Calculated properties

Li$_{3}$Te$_{2}$ (lithium telluride) [C2/m] by r²SCAN → cell volume per atom 25.3 Å³/atom
Sn$_{2}$Sb$_{2}$O$_{5}$ [P2$_{1}$/c] by r2SCAN+rVV10 → cell volume per atom 15.3 Å³/atom
ordered Sn$_{0.25}$Ge$_{0.5}$Si$_{0.25}$ [P$\bar{3}$] by r²SCAN → cell volume per atom 24.9 Å³/atom
intermetallic NiPd$_{4}$Hg$_{3}$ [P4/mmm] by r²SCAN → cell volume per atom 16.4 Å³/atom
HfHO [P4/nmm] by r2SCAN+rVV10 → cell volume per atom 10.0 Å³/atom
Sr2TiSiO6 [P212121] by r²SCAN → cell volume per atom 13.7 Å³/atom
intermetallic Fe$_{5}$Pd [P4/nmm] by r²SCAN → cell volume per atom 12.4 Å³/atom
RuV$_{2}$O$_{6}$ (ruthenium vanadium oxide) [P$\bar{1}$] by r2SCAN+U → cell volume per atom 10.1 Å³/atom
intermetallic ScCoNiSn [F$\bar{4}$3m] by GGA-PBEsol → cell volume per atom 14.5 Å³/atom
MnCoGe (manganese cobalt germanide) [P6$_{3}$mc] by r²SCAN → cell volume per atom 12.8 Å³/atom
sodium ferrite (NaFeO$_{2}$) [Pna2$_{1}$] by HSE06 → cell volume per atom 13.6 Å³/atom; vs experimental value: volume 13.60 Å³/atom (diffraction)
ZrTi$_{2}$Ni$_{3}$As (zirconium titanium nickel arsenide) [P4/nmm] by r²SCAN → cell volume per atom 14.2 Å³/atom